stannite-type Cu2FeGeS4 by GGA-PBEsol -> cell volume per atom 17.8 A^3/atom; vs expt.: volume = 18.63 Å³/atom (diffraction)
tantalum pentoxide (space group I4/mmm, tetragonal) by MACE-MPA-0+D3(BJ) (machine-learned potential) -> cell volume per atom 18.8 A^3/atom; vs expt.: Ta2O5 (Pmmm): volume = 12.73 Å³/atom (diffraction)
W3VO8 (space group C2/m, monoclinic) by WC -> cell volume per atom 10.7 A^3/atom
SrCaO2 (space group P-6m2, hexagonal) by GGA-PBEsol -> cell volume per atom 15.1 A^3/atom